How well do first-principles methods describe Tl2Sn2S5 (C2/c)?

Band gap: calculated: HSE06 2.12 eV; PBE 1.14 eV; r2SCAN+rVV10 1.63 eV; DD-r2SCANH with spin-orbit coupling 2.36 eV; r2SCAN 1.72 eV | expt.: 1.17 eV
Volume: calculated: r2SCAN 26.77 Å³/atom; PBE 27.8 Å³/atom; r2SCAN+rVV10 25.96 Å³/atom | expt.: 25.97 Å³/atom (diffraction)
Density: calculated: r2SCAN+rVV10 5.73 g/cm³; r2SCAN 5.56 g/cm³; PBE 4.84 g/cm³ | expt.: 5.73 g/cm³ (monoclinic, calculated from X-ray cell)